Calculated properties

* ordered In$_{0.5}$Ga$_{0.5}$N in #164: HSE (remark: doubtful: it includes the strain energy of another functional's geometry) E$_{form}$ 0.05 eV per atom
* KAuCl4 in C2/c: LDA (remark: doubtful: it includes the strain energy of another functional's geometry) E$_{form}$ -1.08 eV per atom; vs experiment: KAuCl4 (P21/c): formation enthalpy = -609 kJ/mol (isoperibol solution calorimetry)
* NiAu$_{3}$In in #107, at 5 GPa: GGA-PBEsol volume 15.9 Å3/atom
* K$_{2}$TeBr$_{4}$I$_{2}$ in #12, -3% biaxial strain in the (010) plane, other dimensions held: HSEsol calculated band gap E$_{g}$ 2.31 eV